GaSe (space group P6₃/mmc, #194) (with the lattice vectors of GaS) was studied in PBE+D3(BJ), where its calculated energy gap equals 0.9 eV. Experimentally, unstrained GaSe (P63/mmc) has a band gap of 2.01 eV (295 K, photoluminescence peak). Within MACE-MPA-0 (machine-learned potential), A15 Cr₃Ge is found to have a lowest ω_opt(Γ) (< 0 if imaginary) of 147.7 cm-1. Within DFT (PBE), tetragonal scheelite BiVO₄ is found to have a cell parameter a of 5.170 Å, a c lattice constant of 11.77 Å, a calculated density of 6.837 g/cm3 and a ⟨d_NN⟩ of 1.859 Å. In experiments on it, a = 5.147, c = 11.722 Å (tetragonal scheelite type). In experiments on BiVO4 (pucherite, Pbcn), the density is 6.57 g/cm³. Within DFT (PBEsol), GaAl4Sb5 (space group Imm2) (+0.75% biaxial strain in the (100) plane) is found to have a lowest ω_opt(Γ) (< 0 if imaginary) of 48.60 cm-1. Within vdW-DF2, Sn₄AsF₄Cl (space group Cm, #8) (+3% equibiaxial strain in (010), other strain components zero) is found to have a calculated minimum direct band gap of 0.791 eV. TaMoCo₃Ni₃ (space group Pm, #6) ((001) biaxial strain, ε = -1.5%) was studied in DFT (PBE), where its electronic density of states near the Fermi level (within about 0.2 eV) equals 0.664 states/eV per atom, its total energy per atom referenced to zero strain equals 7.794 meV per atom and its average in-plane stress (σ_xx + σ_yy)/2 (tensile > 0) equals -7.066 GPa. Within MACE-MPA-0 (machine-learned potential), MgLaYO4 (space group I4mm) is found to have a lowest ω_opt(Γ) (< 0 if imaginary) of -98.89 cm-1. Within PET-OMat-S (machine-learned potential), Ru₄GeSi (space group P-6, #174) is found to have a bulk elastic modulus of 220 GPa. Within PET-OMat-S (machine-learned potential), CuAu-ordered Ga₂PAs (remark: without LO-TO splitting) is found to have a highest optical phonon frequency at Γ of 332 cm-1. ZrGeSi₂O₈ (space group P1, #1) was studied in HSE06@PBE, where its calculated energy gap equals 6.4 eV. hcp Cu (space group P6₃/mmc, #194) (4.5 GPa) was studied in AM05, where its cell volume per atom equals 11 A^3/atom. Experimentally, Cu (Fm-3m) at ambient pressure has a volume of 11.50 Å³/atom (diffraction). Within MACE-MPA-0 (machine-learned potential), In₃Na₅O₄ (space group C2/m, #12) is found to have a ΔH_f of -1.0 eV/atom. Within PET-OMAD-S (machine-learned potential), La3Sn (space group Pm-3m) is found to have a polycrystalline shear modulus in the Voigt-Reuss-Hill approximation of 20.70 GPa, a Young's modulus E in the Hill approximation of 54.15 GPa, a C11 of 67.55 GPa, a C12 of 36.65 GPa, a C44 of 25.19 GPa and a Poisson's ratio ν_H in the Hill approximation of 0.308. InGaO3 (space group R-3) (-0.8% uniaxial strain along [1-100]) was studied in DFT (PBE) (remark: doubtful), where its avg. transverse strain ε_T equals 0.267 %. ScGaN2 (space group R-3m) was studied in TPSS, where its cell volume per atom equals 11 A^3/atom. Within rev-vdW-DF2, Pd2Se3S (space group P21) (+2% biaxial strain in the (001) plane) is found to have a longest Pd bond length in the first coordination shell of 2.533 Å and a strain along the (001) plane normal of -5.022 %. cristobalite-type BPO4 (space group I-4) (+1% uniaxial strain along [100]) was studied in PBE+D3(BJ), where its electron effective mass m* equals 1.46 m0. Fe (space group I4/mmm, #139) (shear strain of +2.25% between the [110] and [001] directions) was studied in DFT (PBE), where its ⟨d_NN⟩ equals 2.430 Å, its shortest Fe–neighbor distance in the first coordination shell equals 2.430 Å and its longest Fe bond length in the first coordination shell equals 2.553 Å. BiSbS3 (space group R3m) was studied in r²SCAN+D4, where its cell volume per atom equals 25 A^3/atom. Zn₂GeSe₃ (space group P3m1, #156) was studied in SevenNet-0 (machine-learned potential) (remark: doubtful: it includes the strain energy of another functional's geometry), where its ΔH_f equals -0.5 eV/atom. Within DFT (PBE), BaPO3 (space group P21/c) (+3% uniaxial strain along [100]) is found to have an electron effective mass m* of 1.36 m0. ZrTiC₂ (space group P4/mmm, #123) was studied in DFT (PBE) (remark: doubtful: it includes the strain energy of another functional's geometry), where its ΔH_f equals -0.8 eV/atom. Within PBE+D3, LiAg2Sn (space group P42/mmc) (remark: doubtful: it includes the strain energy of another functional's geometry) is found to have an energy relative to the ordered Fm-3m structure of 82.53 meV per atom. InAlO₃ (space group R3c, #161) was studied in DFT (PBE), where its C33 equals 239.6 GPa and its C44 equals 84.00 GPa.